Computed values

formula	symmetry	case	measured	functional	result
SrPbTi2O6	Amm2	neutral O vacancy, O-rich	-	DFT-r2SCAN	formation energy E_f 5.16 eV
tetragonal Y5NiS4(001) surface	I4/m	-	-	RPBE	DFT-RPBE adsorption energy E_ads of N -1.05 eV
orthorhombic Cs2TeO4 (cesium tellurate)	Pnma	-	-	DFT-HSE06	computed E_gap 4.94 eV
monoclinic Pb3Fe2Te2O12(010) surface	Cc	-	-	DFT-r2SCAN	ionization potential 5.91 eV
monoclinic K8SrPb3Cl16	C2/m	-	-	DFT-r2SCAN	r2SCAN electronic dielectric constant 2.77
orthorhombic NbPdB	Cmcm	-	-	DFT-r2SCAN	net magnetic moment μ 0.00 Bohr magnetons per atom
orthorhombic ScHf2Ga3	Imm2	-	-	DFT-r2SCAN	particle elongation (Gibbs–Wulff construction) 1.03; particle flatness (Wulff model) 1.17; mean specific surface energy of the Wulff polyhedron 1.54 J m⁻²; E_form (5 nm NP) -0.365 eV per atom; sphericity of the equilibrium crystal shape 0.89
ReFe15P64	C2	-	-	DFT-r2SCAN	compression modulus 146 GPa
hexagonal YNi3ZnAl	P-62m	-	-	DFT-r2SCAN	net magnetic moment μ 0.00 Bohr magnetons per atom
orthorhombic YMoO3	Pnma	double counting: following, kelvin: 600	-	r2SCAN+DMFT at 600 K	proportion of states on the magnetic ions at the poorer edge of the DMFT band gap, defined as 0 if the gap is absent or set by a broad band 77 %
cubic Sc2RuAg(311) surface	Fm-3m	-	-	r2SCAN+rVV10	work function φ 3.51 eV
Mg4ZnO5	I4/m	-	-	DFT-HSE06	computed E_gap 5.25 eV
O3-NaRhO2	-	-	-	DFT-r2SCAN	ρ 6.12 g/cc; energy relative to the most stable decomposition products -80 meV per atom; E_coh 4.40 eV per atom
pyrite-type platinum diantimonide	-	-	volume 22.28 Å³/atom (diffraction)	r2SCANh	V/N 22.6 Å3/atom
cubic ZrCu2Zn(110) surface	Fm-3m	-	-	DFT-r2SCAN	work function φ 3.99 eV
RbMgP	P4/nmm	-	-	DFT-HSE06	V/N 26.8 Å3/atom